Calculated properties

When LiMgIr₄Sn₄ [Pmm2] (1 + 1 superlattice) is calculated with GGA-PBEsol, the average volume per atom is 18.3 Å^3/atom.
We ran PET-OMAD-S (machine-learned potential) on In₂Au₄BiSb [Amm2] (2 + 2 superlattice) and found that its average volume per atom is 21.7 Å^3/atom.
We ran MACE-MPA-0 (machine-learned potential) on RhSiS [P21/c] and found that its average volume per atom is 16.0 Å^3/atom.
When InBiTe2 [R-3m] is calculated with GGA-PBEsol, the average volume per atom is 32.2 Å^3/atom.
We ran r2SCAN meta-GGA on Ba₂SrMgSe₂S₂ [Pm] (3 + 3 superlattice) and found that its average volume per atom is 29.3 Å^3/atom.
When HfZrTi₂Te₈ [P2₁/m] (2 + 2 superlattice) is calculated with rev-vdW-DF2, the average volume per atom is 28.1 Å^3/atom.
When Rb₂ZrI₆ [Fm-3m] is calculated with GGA-PBEsol, the average volume per atom is 41.6 Å^3/atom.
When ScCo₃B₂ [P6/mmm] is calculated with GGA-PBEsol, the average volume per atom is 9.9 Å^3/atom. Experiment gives it a volume of 10.23 Å³/atom (diffraction).
We ran PET-OMat-S (machine-learned potential) on Zn₂CrWN₄ [P3m1] (1 + 1 superlattice) and found that its average volume per atom is 10.1 Å^3/atom.
We ran PET-OMat-S (machine-learned potential) on CuAgIn2Te4 [Pm] (1 + 1 superlattice) and found that its average volume per atom is 33.3 Å^3/atom.
We ran rSCAN on CaPbP₂ [I-42d] and found that its average volume per atom is 29.4 Å^3/atom.
We ran PET-OMat-S (machine-learned potential) on CsRbCaMgSb₂ [Pmm2] (1 + 1 superlattice) and found that its average volume per atom is 39.5 Å^3/atom.